Computed values

PBE gives face-centered cubic Ta a volume of 18.8 Å³/atom. As measured, Ta (P-421m) has a volume of 18.41 Å³/atom (diffraction).